Experiment gives Si0.5Ge0.5 (alloy, amorphous) an optical gap of 1.43 eV (film, hydrogenated a-Si,Ge:H, about 50 at.% Ge, magnetron sputtered, Tauc plot). We ran GW (G0W0@PBE) on SiGe [P3m1] (-2% uniaxial strain along [0001]) and found that its calculated band gap is 0.65 eV. When calcium zirconium lead oxide (Ca2ZrPbO6) [Fm-3m] is calculated with PBE (remark: doubtful), the hole mass (harmonic mean over directions) is 1.272 m_e. In the lab, unstrained LaZn5 (P6/mmm) shows a volume of 18.36 Å³/atom (296 K, diffraction). We ran SevenNet-0 (machine-learned potential) on LaZn5 [P6/mmm] (-2.4% biaxial strain in the (0001) plane) and found that its volume is 18.1 Å³ per atom. When TiMo2NbS8 [P3m1] (-1% biaxial strain in the (0001) plane) is calculated with LDA, the calculated band gap is 0.00 eV.